Calculated properties

When the (10-10) surface of PdNi [#166] (6.1 Å thick film) is calculated with PBEsol, the DOS within ~0.2 eV of EF is 1.615 states/eV per atom, the spin polarization P close to the Fermi level is -73.58 % and the highest spin magnetic moment among all atomic sites is 0.899 μ_B.
We ran PBE+D3(BJ) on Ta3ReS4Te4 [Pm] and found that its calculated density is 8.771 g/cc, its average distance from each atom to its closest neighbor is 2.534 Å, its cell length a is 5.879 Å, its lattice parameter b is 3.409 Å, its c lattice constant is 12.95 Å and its β (conventional cell) is 93.46 deg.
We ran HSE03 on a (11-20) thin film of CdS (roughly 8 Å in thickness, outermost S sites occupied by Se) and found that its theoretical direct band gap is 2.512 eV.
In the lab, WS2 (R3m) shows an electron affinity of 3.62 eV (film, 1 layer, inverse photoemission with UPS). When a two-dimensional crystal of WS2 [#194] (2-layer) is calculated with HSE03, the electron affinity is 3.81 eV.
When a sheet of WMoS2Se2 [Cm] (5 layers) is calculated with r²SCAN+D3(BJ), the energy of cleavage is 0.48 J m⁻².
We ran PBEsol on the (001) surface of beta-GaAlO3 (5.6 Å thick film) and found that its average distance from each atom to its closest neighbor is 1.780 Å, its film thickness measured between the outermost atomic centers is 4.406 Å and its shortest nearest-neighbor distance is 1.735 Å.
As measured, GaS (P63/mmc) has a volume of 21.57 Å³/atom (diffraction). When 2H-GaS is calculated with PBE+D3(BJ), the volume per atom is 21.8 Å3/atom.
As measured, TiC (Fm-3m) has a mean surface energy of 1.19 J/m² (face). We ran SevenNet-l3i5 (machine-learned potential) on the (110) surface of B3 TiC (6.7 Å thick film) and found that its E_surf is 1.79 J m⁻².
We ran rSCAN on InVC2 [Cm] (under +1.5% of biaxial strain in the (11-20) plane (on the ordered crystal's own axes)) and found that its theoretical width of the largest electronic gap close to EF is 0.630 eV and its theoretical energy gap between occupied and unoccupied states is 0.630 eV.
We ran PBEsol on the (11-20) surface of SnSi5 [#156] (slab thickness 4.0 Å, H-passivated) and found that its centre-to-centre vertical distance between the film's highest and lowest atoms other than hydrogen is 2.157 Å and its shortest distance between non-H atoms is 2.338 Å.
We ran r²SCAN+D3(BJ) on Mo3ReS6Se2 [Cm] and found that its cell length a is 25.67 Å, its lattice parameter b is 3.196 Å and its c lattice constant is 5.536 Å.
When the (100) surface of ZrGeO4 [#119] (3.9 Å thick film) is calculated with PBEsol, the ionization potential is 7.66 eV.
When a two-dimensional crystal of SnPbO2 [#129] (number of layers: 1) is calculated with rev-vdW-DF2, the theoretical direct band gap is 2.461 eV.
When Zr3SnC4 [#215] is calculated with PBEsol, the direction-averaged hole mass mh (harmonic mean) is 0.927 m_e, the shear modulus (VRH average) is 38.89 GPa, the polycrystalline Young's modulus (Hill) is 107.1 GPa, the highest zone-center phonon frequency of the computed cell is 669.1 cm^-1 and the mixing energy relative to ZrC and SnC in the F-43m structure is 81.78 meV per atom.
We ran RPBE on the (10-10) surface of CoCu [#164] (8.7 Å thick film) and found that its total magnetic moment per atom is 0.83 μ_B/atom.
We ran r2SCAN on substitutional P on the Sb site (PSb) (site 3 of 6) in InAlSb2 [#156] (1 of 18 replaced) (remark: doubtful: it includes the strain energy of another functional's geometry) and found that its energy of substitution is -0.24 eV.
When Mg2Cd2ZnHgO6 [#8] is calculated with SevenNet-0+D3(BJ) (machine-learned potential), the isotropic aggregate VS is 1.998 km s⁻¹ and the elastic Debye temperature θD is 276.9 K.
We ran PBE+D3(BJ) on substitutional Cu on the Mg site (CuMg) in ilmenite-type MgSnO3 (1 of 8 replaced) (remark: doubtful: it includes the strain energy of another functional's geometry) and found that its energy of substitution is 5.56 eV.
We ran MACE-MPA-0 (machine-learned potential) on CdHgZnTe3 [P3m1] and found that its lowest zone-center optical phonon frequency (negative if imaginary) is 25.20 cm^-1.
Measurements on SrCd2Sb2 (P-3m1) find a volume of 30.04 Å³/atom (diffraction). We ran PET-MAD-S 1.6 (machine-learned potential) on SrCd2Sb2 [P-3m1] and found that its volume per atom is 30.7 Å3/atom.
When the (100) surface of CoNiSi2 [#31] (9.5 Å thick film) is calculated with PET-OMAD-S (machine-learned potential), the E_surf is 2.30 J m⁻².
When the (100) surface of tetragonal LaOCl (10.3 Å thick film) is calculated with WC, the theoretical band gap Eg is 4.09 eV.
We ran r2SCAN on Sn2GeSi [#156] and found that its volume per atom is 27.9 Å3/atom.
When the (100) surface of Ga2AlAs3 [#119] (8.1 Å thick film) is calculated with LDA, the ionization potential is 5.13 eV.